{"formula": "La₂Ti₂O₇", "sg": "No. 36", "xc": "AM05", "calculated widest band gap in the vicinity of the Fermi level [eV]": 2.805, "calculated energy separation between the highest filled and lowest empty states [eV]": 2.805, "experiment": "La2Ti2O7 (P21): optical gap = 4.0 eV"}
{"formula": "defect chalcopyrite HgGa₂Se₄", "sg": "No. 82", "case": "point defect Se_Ga⁰ (site 2 of 2), 35-site supercell", "xc": "LDA", "total spin magnetic moment of the cell [μ_B]": 1, "maximum atom-resolved spin moment [μ_B]": 0.409}
{"formula": "MgZnO2", "sg": "P4/mmm", "case": "(110) surface, 10.6 Å film", "xc": "PBEsol", "calculated minimum vertical band gap [eV]": 2.707, "experiment": "MgZnO2 (alloy, P63mc): band gap = 4.5 eV (film)"}
{"formula": "Cu₂InAlO₄ (101̄0)", "sg": "No. 164", "case": "film thickness 13.5 Å", "xc": "PBE", "CBM depth below vacuum [eV]": 4.55}
{"formula": "TiSi (010)", "sg": "No. 65", "case": "film thickness 8.2 Å", "xc": "r2SCAN+rVV10", "vacuum work function [eV]": 3.61}
{"formula": "LaLuSc₂Al₄O₁₂", "sg": "No. 12", "xc": "HSE06", "remark": "doubtful: it includes the strain energy of another functional's geometry", "E_mix (ref. LaScAl₂O₆ and LuScAl₂O₆, both P3̄m1) [meV per atom]": -6.920}
{"formula": "rhombohedral perovskite LaAlO₃", "case": "point defect N_O, 16.7% N-doped", "xc": "r2SCAN+D4", "remark": "doubtful: the cells may differ in a second way, such as a distortion that only some of them made, so their differences needn't come from the stated change", "calculated widest band gap in the vicinity of the Fermi level [eV]": 2.214, "experiment": "undoped LaAlO3 (R-3c): band gap = 5.6 eV (single crystal, optical measurement)"}
{"formula": "CdI2-type VTe₂", "case": "nanosheet, layer count 3", "xc": "LDA", "remark": "doubtful", "vacuum work function [eV]": 4.80, "experiment": "VTe2 (P-3m1): work function = 4.7 eV (film, 1 layer, (001) face, 300 K, synchrotron photoemission)"}
{"formula": "tungstenite (WS₂)", "sg": "No. 194", "case": "nanosheet, 1-layer", "xc": "LDA", "ΔH_f [eV per atom]": -1.03}
{"formula": "CoNiGeSi", "sg": "No. 25", "xc": "LDA", "remark": "doubtful: it includes the strain energy of another functional's geometry", "ΔH_f [eV per atom]": -0.40}
{"formula": "Al₆P₃Sb₂As", "sg": "No. 6", "xc": "r2SCAN", "remark": "doubtful", "CBM effective mass [m_e]": 0.29}
{"formula": "C54 TiSi₂ (001)", "sg": "No. 70", "case": "film thickness 8.5 Å", "xc": "PBEsol", "average nearest-neighbour interatomic distance [Å]": 2.499, "separation of the film's two opposite outermost atomic planes [Å]": 6.389, "minimum distance between any two atoms [Å]": 2.474}
{"formula": "CuPt-ordered InAlP₂", "sg": "No. 160", "xc": "PBE+D3(BJ)", "incompressibility [GPa]": 76}
{"formula": "Pb5S3SeTe", "sg": "R3m", "case": "(11-20) surface, 6.4 Å film", "xc": "HSEsol", "calculated bandgap energy [eV]": 0.96}
{"formula": "CuSnO₂", "sg": "No. 99", "case": "nanosheet, 1-layer", "xc": "PBEsol+D3", "remark": "doubtful: it includes the strain energy of another functional's geometry", "ΔH_f [eV per atom]": -0.72}
{"formula": "KMo₃Te₃ (0001)", "sg": "No. 176", "case": "film thickness 6.8 Å", "xc": "PBEsol", "surface energy γ [J m⁻²]": 0.84}
{"formula": "TiMoN₂ (101̄0)", "sg": "No. 164", "case": "film thickness 9.7 Å", "xc": "rVV10", "calculated bandgap energy [eV]": 0.00}
{"formula": "PtSb₂ (101̄0)", "sg": "No. 164", "case": "film thickness 3.5 Å", "xc": "optB88-vdW", "mean density of states in a window of roughly ±0.2 eV centred on E_F [states/eV per atom]": 1.032}
{"formula": "MoAlB MAB phase", "case": "point defect C_B, 1/10 substitution", "xc": "PBEsol", "ΔE_sub [eV]": 2.47}
{"formula": "hcp Ru", "sg": "P63/mmc", "case": "(10-10) surface, 11.6 Å film", "xc": "PBEsol", "vacuum work function [eV]": 4.91, "experiment": "work function = 4.6 eV (single crystal, (10-10) face, recommended from several methods)"}
{"formula": "diamond (C)", "case": "(110) surface, 6.3 Å layer with hydrogen surface passivation", "xc": "PBE+D3(BJ)", "remark": "doubtful: it includes the strain energy of another functional's geometry", "surface formation energy with respect to the bulk and H₂ molecules [J m⁻²]": -0.602}
{"formula": "Sn₃SeTe₂", "sg": "No. 164", "case": "point defect Cl_Se, 1/4 substitution", "xc": "PBE0", "total spin magnetic moment of the cell [μ_B]": 1, "maximum atom-resolved spin moment [μ_B]": 0.045}
{"formula": "alpha-Sn", "sg": "Fd-3m", "case": "(111) surface, 11.3 Å film, hydrogen-capped", "xc": "PW91", "mean density of states in a window of roughly ±0.2 eV centred on E_F [states/eV per atom]": 0.026, "surface formation energy with respect to the bulk and H₂ molecules [J m⁻²]": 0.317}
{"formula": "δ-TiH2", "sg": "Fm-3m", "case": "W substituting for Ti, 1 in 16", "xc": "PBEsol", "mean density of states in a window of roughly ±0.4 eV centred on E_F [states/eV per atom]": 0.443}
{"formula": "Ga₃PAsSb", "sg": "No. 44", "xc": "PET-OMat-S+D3(BJ) (machine-learned potential)", "incompressibility [GPa]": 63}
{"formula": "Ge₂SbGaTe₅", "sg": "No. 156", "case": "point defect Te_Ga⁰, 36-site supercell", "xc": "rev-vdW-DF2", "avg. 1NN radial relaxation around the defect (+ outward, − inward) [Å]": 0.132, "maximum host-atom displacement [Å]": 0.189}
{"formula": "orthorhombic CaCl₂ (010)", "sg": "No. 58", "case": "film thickness 9.7 Å", "xc": "PBEsol", "ionisation energy [eV]": 7.76}
{"formula": "PtPdSi₂ (100)", "sg": "No. 31", "case": "film thickness 3.5 Å", "xc": "PBE", "remark": "doubtful", "mean density of states in a window of roughly ±0.4 eV centred on E_F [states/eV per atom]": 0.552}
{"formula": "NiTi", "case": "(010) slab, with a thickness of about 10 Å", "xc": "r2SCAN", "mean density of states in a window of roughly ±0.2 eV centred on E_F [states/eV per atom]": 0.891}
{"formula": "Sc₂AlInSi₄O₁₄", "sg": "No. 5", "xc": "r2SCAN", "crystallographic density D_x [g cm⁻³]": 3.848, "average nearest-neighbour interatomic distance [Å]": 1.702, "cell length a [Å]": 10.09, "b lattice parameter [Å]": 8.358, "lattice parameter c [Å]": 6.466, "conventional unit cell angle β [degrees]": 116.0}
{"formula": "SiSn (101̄0)", "sg": "No. 186", "case": "7.3 Å layer with hydrogen surface passivation", "xc": "HSE06@PBE", "calculated minimum vertical band gap [eV]": 1.561}
{"formula": "Si₇Ge", "sg": "No. 215", "xc": "r2SCAN", "incompressibility [GPa]": 94}